DFT results

We ran DFT (PBE) on AlGa in C2/m, #12 and found that its mean carrier speed at the Fermi energy is 12.87 10⁵ m/s. When Mg2MnSe3 in C2/m, #12 (biaxial ε∥ = +2%, (100) plane) is calculated with DFT (PBEsol), the reciprocal of the direction-averaged inverse hole effective mass is 0.497 m0, the largest single-site spin moment (m_max) is 4.232 Bohr magnetons, the strain energy per atom is 6.375 meV atom⁻¹ and the mean in-plane stress (negative in compression) is 2.562 GPa. When Br3K2 in R-3c, #167 (at a pressure of 4 GPa) is calculated with DFT (PBEsol) (remark: doubtful), the density of states N(E) averaged over approximately EF ± 0.2 eV is 0.538 states/eV per atom. We ran DFT (PBEsol) on CdS in P6_3mc, #186 (in the CdSe lattice) and found that its lowest zone-center optical phonon frequency (negative if imaginary) is 50.37 cm^-1. We ran DFT (PBEsol) on AuMnZr in C2/m, #12 (biaxial ε∥ = -3%, (010) plane) and found that its net magnetic moment μ is 0.99 μB/atom. We ran GFN1-xTB (tight binding) on GeSi2 in Imma, #74 and found that its reciprocal of the direction-averaged inverse hole effective mass is 0.213 m0. We ran PBE+D3(BJ) on S2Si in P4_2/nmc, #137 (in the GeS2 lattice) and found that its average nearest-neighbour interatomic distance is 2.185 angstrom and its mean bond length between the Si site and its 4 nearest neighbours is 2.185 angstrom. We ran PET-MAD-S 1.6 (machine-learned potential) on HfNb3Si4 in Pm and found that its enthalpy of formation is -0.72 eV/atom. We ran DFT (PBEsol) on alpha-FeLiO4P (biaxial ε∥ = +0.5%, (001) plane) and found that its net magnetic moment μ is 0.57 μB/atom. In experiments on unstrained FeLiO4P (orthorhombic olivine, Pnma), the saturation moment per atom is 0.6286 μB (single crystal, in a saturating field, 5 K, pulsed-field magnetization). When SC16 AsGa in Pa-3, #205 (at a pressure of 4 GPa) is calculated with revPBE, the calculated band gap Eg is 0.00 eV. Measurements on AsGa (phase not stated) at ambient pressure find a band gap of 1.4 eV (n+ layer, rounded value). When HfO6PbSr2 in C2/m, #12 is calculated with r2SCAN meta-GGA, the mean atomic volume is 14.2 Å³ per atom. When LaO4RbTi in I4mm, #107 is calculated with HSE06 hybrid DFT, the calculated Eg (direct) is 4.131 eV. We ran PBEsol+SOC on a two-dimensional crystal of AlGaTe2 (both in-plane lattice constants changed by +0.8%) (remark: doubtful) and found that its ionization potential is 5.32 eV. We ran DFT (PBEsol) on Ag2AlGaS4 in I-4, #82 (biaxial ε∥ = +1.6%, (001) plane) and found that its strain energy per atom is 2.136 meV atom⁻¹ and its mean in-plane stress (negative in compression) is 1.018 GPa. We ran DFT (PBE) on NaTl in Fd-3m (+3% biaxial strain in the (110) plane, other dimensions held) and found that its density of states N(E) averaged over approximately EF ± 0.2 eV is 0.476 states/eV per atom, its mean carrier speed at the Fermi energy is 6.317 10⁵ m/s, its strain energy per atom is 6.318 meV atom⁻¹ and its mean in-plane stress (negative in compression) is 1.097 GPa. When SSbScTe2 in R3m, #160 is calculated with PBE+D3(BJ) (remark: doubtful), the density of states N(E) averaged over approximately EF ± 0.2 eV is 0.018 states/eV per atom. We ran PET-OMat-S (machine-learned potential) on AlC2GaLu6 in P4/mmm, #123 and found that its enthalpy of formation is -0.54 eV/atom. When Ba3B2As4 in P212121 is calculated with PBE0@PBE, the calculated Eg (direct) is 2.683 eV. We ran DFT (PBEsol) on Ba2ZrTiO6 in P4/mmm (remark: without LO-TO splitting) and found that its ω_max(Γ) is 702 cm^-1. When AsIn2P in Cm, #8 is calculated with r2SCAN meta-GGA, the calculated band gap Eg is 0.52 eV. We ran DFT (PBEsol) on Ce3Tl in Pm-3m, #221 and found that its density ρ is 9.928 g/cc, its average nearest-neighbour interatomic distance is 3.331 angstrom, its lattice parameter along the a axis is 4.710 angstrom and its mean bond length between the Tl site and its 12 nearest neighbours is 3.331 angstrom. When Ge4MoTi in P2/c, #13 is calculated with DFT (PBEsol), the mean atomic volume is 15.2 Å³ per atom. We ran DFT (PBEsol) on FeGdInO4 in I4mm, #107 and found that its mean atomic volume is 12.2 Å³ per atom. When a two-dimensional crystal of AlBP2 is calculated with revPBE+D3(BJ), the electron affinity is 3.42 eV.